First-principles data

We ran r2SCAN+D3(BJ) on a free-standing 2D crystal of HfSeTe (Pm) (2 layers) and found that its electron affinity is 4.96 eV.
We ran DFT (PBEsol) on CuH2Rb (Fd-3m) and found that its formation energy is -0.11 eV/atom.
When oxygen at the sulfur position (O_S) (next to 2 Cu and 1 V) in Cu2RbS4V (Ama2) (1 in 16) is calculated with DFT (PBEsol), the theoretical widest gap near the Fermi level is 1.116 eV and the theoretical gap between filled and empty levels is 1.116 eV. Measurements on undoped Cu2RbS4V (Ama2) find a band gap of 1.45 eV (optical measurement).
When CrP2 (C2/m) is calculated with r2SCAN meta-GGA, the volume is 12.5 Å³/atom.
We ran r2SCAN meta-GGA on ordered FeTe0.25Se0.75S (Cm) and found that its density is 6.309 g/cm³, its mean distance to the nearest neighbour is 2.300 Å, its lattice constant a is 9.450 Å, its lattice constant b is 7.052 Å, its lattice constant c is 7.161 Å and its β of the conventional cell is 127.8 °.
We ran DFT (PBEsol) on S substituting for Br (next to 1 Ca and 2 Pb) in a sheet of Ca2PbBr6 (1 in 18) and found that its net spin moment of the cell is 1 μB and its largest spin moment on one atom is 0.323 μB.
When Sr2UCoO6 (Fm-3m) is calculated with r2SCAN meta-GGA, the magnetic moment is 0.30 μB/atom.
When zinc at the gallium position (Zn_Ga) (next to 1 N) in AlGa3NP3 (P3m1) (1 in 12) is calculated with r2SCAN meta-GGA, the lattice constant a is 3.683 Å, the lattice constant c is 12.23 Å, the mean distance from the doped site to its nearest neighbour is 1.988 Å and the change in volume per atom is -0.491 %.
When Ag2Ca3Pd7 (C2/m) is calculated with MGGAC, the density of states within about 0.4 eV of the Fermi level is 0.424 states/eV per atom.
We ran HISS on silver at the sodium position (Ag_Na) (site 1 of 2) in CdCl6Na2Pb (R3) (1 in 8) and found that its theoretical widest gap near the Fermi level is 4.966 eV and its theoretical gap between filled and empty levels is 4.966 eV.
When a neutral Ta-on-Si antisite in TaSiC2 (R3m) (28-atom cell, from the pure elements) is calculated with DFT (PBEsol), the formation energy is -0.08 eV.
When ordered Hg0.75Zn0.25S (0 1 0) (Cm) (6.1 Å film) is calculated with MACE-MPA-0 (machine-learned potential), the surface energy is 0.22 J/m2.